Simulation summary

With DFT-PBE, we obtain for In2Ga2AlN5 in C222 a volumetric mass density of 5.902 g/cc, an average nearest-neighbor distance ⟨dNN⟩ of 2.007 angstrom, a lattice parameter a of 4.700 angstrom, a lattice parameter b of 23.74 angstrom and a unit-cell parameter c of 4.700 angstrom.
With DFT (r2SCAN), we obtain for Zr₃Si₃N₈ in R3 a volumetric mass density of 4.712 g/cc, an average nearest-neighbor distance ⟨dNN⟩ of 1.802 angstrom, a lattice parameter a of 9.242 angstrom, a unit-cell parameter c of 6.717 angstrom and a Zr-site bond length averaged over the 4 nearest neighbours of 2.103 angstrom.
With DFT-PBE, we obtain for Mg6CdZnSe8 in C2/m a volumetric mass density of 4.704 g/cc, an average nearest-neighbor distance ⟨dNN⟩ of 2.736 angstrom, a lattice parameter a of 13.54 angstrom, a lattice parameter b of 7.818 angstrom, a unit-cell parameter c of 6.768 angstrom and a cell angle beta (conventional cell) of 109.7 degrees.
Calculations on K₅Cl₄I in P4/mmm with DFT-PBE yield a volumetric mass density of 2.215 g/cc, an average nearest-neighbor distance ⟨dNN⟩ of 3.248 angstrom, a lattice parameter a of 9.274 angstrom, a unit-cell parameter c of 4.046 angstrom and an average distance from the K site to the atoms in its nearest-neighbour shell of 3.348 angstrom.
Calculations on PtPd₂ in Cmcm with DFT-PBE yield a volumetric mass density of 14.71 g/cc, an average nearest-neighbor distance ⟨dNN⟩ of 2.774 angstrom, a lattice parameter a of 3.971 angstrom, a lattice parameter b of 11.80 angstrom and a unit-cell parameter c of 3.930 angstrom.
Calculations on InBAl2N4 in Pmm2 with DFT-PBE yield a volumetric mass density of 4.482 g/cc, an average nearest-neighbor distance ⟨dNN⟩ of 1.771 angstrom, a lattice parameter a of 3.266 angstrom, a lattice parameter b of 4.689 angstrom, a unit-cell parameter c of 5.700 angstrom and a B-site bond length averaged over the 5 nearest neighbours of 2.001 angstrom.
With DFT-PBEsol, we obtain for Rb₄Br₃Cl in Im3̄m a volumetric mass density of 3.910 g/cc, an average nearest-neighbor distance ⟨dNN⟩ of 3.491 angstrom, a lattice parameter a of 8.063 angstrom and a Rb-site bond length averaged over the 8 nearest neighbours of 3.491 angstrom.
Calculations on PbAl7 in P4/mmm with DFT-PBEsol yield a volumetric mass density of 4.477 g/cc, an average nearest-neighbor distance ⟨dNN⟩ of 2.865 angstrom, a lattice parameter a of 6.066 angstrom, a unit-cell parameter c of 3.993 angstrom and a Pb-site bond length averaged over the 12 nearest neighbours of 3.045 angstrom.
With DFT-PBE, we obtain for MnAl₃O₆ in R3 a volumetric mass density of 4.207 g/cc, an average nearest-neighbor distance ⟨dNN⟩ of 1.890 angstrom, a lattice parameter a of 4.885 angstrom, a unit-cell parameter c of 13.28 angstrom and a Mn-site bond length averaged over the 6 nearest neighbours of 2.033 angstrom.
With DFT-PBEsol, we obtain for CeAg₂Ge₂ in I4/mmm a volumetric mass density of 8.498 g/cc, an average nearest-neighbor distance ⟨dNN⟩ of 2.656 angstrom, a lattice parameter a of 4.239 angstrom, a unit-cell parameter c of 10.90 angstrom and an Ag-site bond length averaged over the 4 nearest neighbours of 2.605 angstrom. Experiment gives it a = 4.301, c = 10.973 Å (tetragonal ThCr2Si2-type, 300 K, powder XRD).
With DFT-PBE, we obtain for In₂NAs in P4̄m2 a volumetric mass density of 6.003 g/cc, an average nearest-neighbor distance ⟨dNN⟩ of 2.357 angstrom, a lattice parameter a of 3.959 angstrom, a unit-cell parameter c of 5.623 angstrom and a N-site bond length averaged over the 4 nearest neighbours of 2.274 angstrom.
Calculations on Ag₂HgSiTe₄ in I4̄2m with DFT (r2SCAN) yield a volumetric mass density of 6.271 g/cc, an average nearest-neighbor distance ⟨dNN⟩ of 2.643 angstrom, a lattice parameter a of 6.323 angstrom, a unit-cell parameter c of 12.65 angstrom and an Ag-site bond length averaged over the 4 nearest neighbours of 2.770 angstrom.
With DFT-PBEsol, we obtain for 6R-calcium digermanide a volumetric mass density of 4.452 g/cc, an average nearest-neighbor distance ⟨dNN⟩ of 2.691 angstrom, a lattice parameter a of 3.992 angstrom, a unit-cell parameter c of 30.06 angstrom and a Ge-site bond length averaged over the 3 nearest neighbours of 2.540 angstrom. When it is measured, a = 3.99, c = 30.645 Å (6-layer polytype, powder, X-ray diffraction).
With DFT-PBEsol, we obtain for Te₂MoO₉ in P3̄m1 a volumetric mass density of 5.065 g/cc, an average nearest-neighbor distance ⟨dNN⟩ of 1.887 angstrom, a lattice parameter a of 5.350 angstrom, a unit-cell parameter c of 6.548 angstrom and a Te-site bond length averaged over the 6 nearest neighbours of 1.895 angstrom.
Calculations on ZnCd₂SnO₅ in P3m1 with rev-vdW-DF2 yield a volumetric mass density of 6.917 g/cc, an average nearest-neighbor distance ⟨dNN⟩ of 2.131 angstrom, a lattice parameter a of 3.343 angstrom, a unit-cell parameter c of 12.13 angstrom and a Cd-site bond length averaged over the 3 nearest neighbours of 2.186 angstrom.
Calculations on yttrium orthoaluminate (YAlO₃) in R3̄c with DFT-PBE yield a volumetric mass density of 5.254 g/cc, an average nearest-neighbor distance ⟨dNN⟩ of 1.975 angstrom, a lattice parameter a of 5.305 angstrom, a unit-cell parameter c of 12.75 angstrom and an Y-site bond length averaged over the 6 nearest neighbours of 2.448 angstrom. When YAlO3 (orthorhombic perovskite, Pnma) is measured, the density is 5.35 g/cm³.